Simulation summary

Within GGA-PBEsol, tetragonal Ti4Eu3BaO10 [I4/mmm] is found to have a density of electronic states g(E) within roughly 0.4 eV on either side of the Fermi level of 1.231 states/eV per atom, a spin polarisation near the Fermi level of 73.17 %, a maximum local spin moment of 6.700 μ_B and an energy relative to the composition-weighted average of Ba2Ti2O5 and Eu2Ti2O5 in their P4/mmm forms of 33.10 meV/atom.
The neutral gold self-interstitial in trigonal Bi3Sn3Cu5Au [P3m1] (36-atom supercell, elemental reference states) was studied in OFR2 (remark: doubtful: it includes the strain energy of another functional's geometry), where its defect formation enthalpy ΔH_f equals -0.09 eV.
Within vdW-DF2, Al substituting for Cd in a sheet of CdI2 (1 in 12) is found to have an E_vac − E_F of 4.71 eV.
Within GGA-PBEsol, a neutral Se vacancy (next to 1 Pt and 2 Te) in a sheet of PtTeSe4 (36-atom cell) is found to have a conduction band minimum below the vacuum level of 4.59 eV.
Within r2SCAN meta-GGA, the (100) surface of V2Mo13 [P-1] (10.2 Å film) is found to have a nearest-neighbor distance averaged over all atoms of 2.570 Å, a film thickness (nucleus to nucleus) of 9.404 Å and a min. internuclear distance of 2.470 Å.
Within r2SCAN meta-GGA, a neutral missing aluminum atom (site 3 of 4) in trigonal Al4In2N3P3 [P3m1] (periodic cell with 48 atoms) is found to have a maximum host-atom displacement of 0.693 Å.
Within GGA-PBEsol, tetragonal silver zinc phosphate (AgZnPO4) [I-4] is found to have an orientationally averaged electronic relative permittivity ε_r,∞ of 3.155 and a polarization-averaged long-wavelength refractive index of 1.776.
Within r2SCAN meta-GGA, tetragonal GaZnCu2Te4 [I-42m] is found to have a cell length a of 5.956 Å and a lattice parameter c of 12.16 Å.
The (11-20) surface of HfPo [P63/mmc] (3.7 Å film) was studied in HSE06 hybrid DFT (remark: doubtful: it includes the strain energy of another functional's geometry), where its specific surface energy equals 0.66 J/m2.
The (100) face of tetragonal tin monosulfide (SnS) [I4/m] (film 16.6 angstroms in thickness) was studied in HSE06 hybrid DFT, where its calculated bandgap equals 1.84 eV. Experiment gives bulk SnS (phase not stated) a band gap of 1.1 eV (indirect, bulk).
Within r2SCAN meta-GGA, a tin-for-gallium substitution in orthorhombic GaCu6Mn [Amm2] (1 of 4 replaced) is found to have a density of electronic states g(E) within roughly 0.4 eV on either side of the Fermi level of 0.342 states/eV per atom, a total magnetization of the cell of 0.064 μ_B and a maximum local spin moment of 4.089 μ_B.
Nb2O5 [P-1] was studied in GGA-PBEsol (remark: doubtful: it relaxed to a cell whose proportions differ from the given one's by over 8%), where its average volume per atom equals 13.9 Å3/atom. Experimentally, Nb2O5 (C2/c) has a volume of 11.91 Å³/atom (diffraction).
tetragonal Ga3V (100) [I4/mmm] (film 5.5 angstroms in thickness) was studied in r2SCAN meta-GGA (remark: doubtful: the cell may not be fully relaxed), where its density of electronic states g(E) within roughly 0.2 eV on either side of the Fermi level equals 0.607 states/eV per atom, its spin polarisation near the Fermi level equals -8.24 % and its maximum local spin moment equals 1.932 μ_B.
monoclinic SnTiHf2Te6S2 [P2/m] was studied in rev-vdW-DF2, where its E_form equals -0.77 eV atom⁻¹.
Within WC, the (10-10) surface of AuCu5 [P-62m] (15.6 Å film) is found to have an E_vac − E_F of 4.50 eV.
The (010) surface of Tl3SeF [P21/m] (6.3 Å film) was studied in HSE06 hybrid DFT, where its calculated minimum direct band gap equals 1.698 eV.
Within GGA-PBEsol, orthorhombic Cu3MgCa2As4 [C222] is found to have a density of electronic states g(E) within roughly 0.4 eV on either side of the Fermi level of 0.127 states/eV per atom.
orthorhombic In2CrSe4 [Imma] was studied in r2SCAN meta-GGA, where its density of electronic states g(E) within roughly 0.4 eV on either side of the Fermi level equals 0.294 states/eV per atom, its spin polarisation near the Fermi level equals 43.45 % and its maximum local spin moment equals 3.529 μ_B.
tetragonal Hg4CdSe4Te (100) [I-4m2] (film 6.6 angstroms in thickness) was studied in GGA-PBEsol, where its specific surface energy equals 0.24 J/m2.
orthorhombic NbTe5 [Cmcm] was studied in SCAN+rVV10 (remark: doubtful: it includes the strain energy of another functional's geometry), where its E_form equals -0.24 eV atom⁻¹.
A selenium-for-sulfur substitution (site 4 of 6) in monoclinic cadmium sulfide (CdS) [Cm] (1 of 24 replaced) was studied in HSE06 hybrid DFT (remark: doubtful: it includes the strain energy of another functional's geometry), where its energy of substitution equals 0.03 eV.
Within mBEEF, a (110) film of ThIrBi (about 7 Å thick, with Y for the outermost Th) is found to have an E_vac − E_F of 3.81 eV.
Within r²SCAN+D3(BJ), a 2D slab of monoclinic TaScS4 [P2/m] (3 ML) is found to have a conduction band minimum below the vacuum level of 6.00 eV.
Within r2SCAN meta-GGA, monoclinic Ga2Au4Ag4Sb [C2/m] is found to have a compression modulus of 89 GPa.
Within GGA-PBEsol, tetragonal Al5PdCo4 (110) [P4/mmm] (film 6.0 angstroms in thickness) is found to have a specific surface energy of 2.29 J/m2.
Within GAM, Hf5Ga2N3 [R-3m] is found to have a density of electronic states g(E) within roughly 0.4 eV on either side of the Fermi level of 0.323 states/eV per atom.
The (001) surface of Ta5W6Mo [Immm] (20.3 Å film) was studied in r2SCAN meta-GGA, where its nearest-neighbor distance averaged over all atoms equals 2.750 Å, its film thickness (nucleus to nucleus) equals 18.15 Å and its min. internuclear distance equals 2.687 Å.
A neutral missing chlorine atom (site 1 of 2) in rhombohedral YNa2KCl6 [R3] (30-atom supercell, elemental reference states) was studied in AM05 (remark: doubtful: it includes the strain energy of another functional's geometry), where its defect formation enthalpy ΔH_f equals 4.92 eV.
C substituting for B in CaNi4B [P6/mmm] (1 in 6) was studied in GGA-PBEsol, where its density of electronic states g(E) within roughly 0.4 eV on either side of the Fermi level equals 0.869 states/eV per atom.
tetragonal AlGaPd [I4mm] was studied in GGA-PBEsol, where its average volume per atom equals 14.8 Å3/atom.
Y4N2STe2 [C2/m] was studied in PET-MAD-S 1.6 (machine-learned potential), where its average volume per atom equals 24.2 Å3/atom.
orthorhombic FeCdCs4F8 [Cmmm] was studied in PBE0, where its maximum local spin moment equals 3.729 μ_B.